Computed values

With r²SCAN, we obtain for the Zr-V-Al compound Zr2VAl3 (R-3m) (+2.4% uniaxial strain parallel to [0001]) a mean atomic volume of 18 Å3/atom. With r²SCAN, we obtain for InGa4N5 (indium gallium nitride) (I-4m2) a mean atomic volume of 12 Å3/atom. Calculations on YHfN2 (yttrium hafnium nitride) (R-3m) with SCAN+rVV10 yield a mean atomic volume of 13 Å3/atom. With r2SCAN-L, we obtain for PdGa2 (Fm-3m) a mean atomic volume of 18 Å3/atom. With HSE06, we obtain for Ba2N (P4/nmm) a mean atomic volume of 45 Å3/atom. Experiment gives Ba2N (R-3m) a volume of 35.03 Å³/atom (293 K, diffraction). Calculations on L10 CoPt (P4/mmm) (+2.4% uniaxial strain along [110]) with MEAM (force field) yield a mean atomic volume of 14 Å3/atom. In the lab, unstrained CoPt (P4/mmm) shows a volume of 13.34 Å³/atom (diffraction). With PET-OMat-S (machine-learned potential), we obtain for the Co-Ni-Cu compound Co3NiCu8 (P-3m1) a mean atomic volume of 11 Å3/atom. Calculations on Cs2 I4 Se1 (I4/mmm) with PBEsol yield a mean atomic volume of 49 Å3/atom.